## wurtzite aluminum nitride (space group P6_3mc)
RPBE+D4 results
volume per atom: 10.3 Å³/atom
measured: volume = 10.43 Å³/atom (diffraction)

## rhombohedral ordered GaTe0.5Se0.5 (space group R3m)
rVV10 results
volume per atom: 28.5 Å³/atom

## monoclinic HfCo3Si4 (space group Pm)
LDA results
volume per atom: 12.0 Å³/atom

## orthorhombic Sc2TiO5 (space group Cmc2_1)
PBE results
volume per atom: 12.8 Å³/atom

## WReSe4 (space group P-6m2), at 3 GPa
PBE+D3(BJ) results
volume per atom: 18.6 Å³/atom

## rhombohedral RuCo3GeSi3 (space group R3)
PET-OMat-S (machine-learned potential) results
volume per atom: 11.9 Å³/atom

## monoclinic Sb2AsPF (space group C2/m)
LDA results
volume per atom: 21.2 Å³/atom

## HInO2 (space group Pmn21)
PBE results
volume per atom: 10.4 Å³/atom
measured: volume = 9.80 Å³/atom (diffraction)

## ScV2N2I (space group P-6m2)
PET-MAD-S 1.6 (machine-learned potential) results
volume per atom: 14.1 Å³/atom

## hexagonal ordered MgS0.5Te0.5 (space group P6_3mc)
PBEsol+D3(BJ) results
volume per atom: 27.0 Å³/atom

## tetragonal niobium arsenide (space group I4_1md)
PET-OMAD-S (machine-learned potential) results
volume per atom: 17.2 Å³/atom
measured: volume = 17.39 Å³/atom (diffraction)

## monoclinic ordered Hf0.625Zr0.375N (space group Cm), -3% uniaxial strain along [010]
PET-OMAD-S (machine-learned potential) results
volume per atom: 11.4 Å³/atom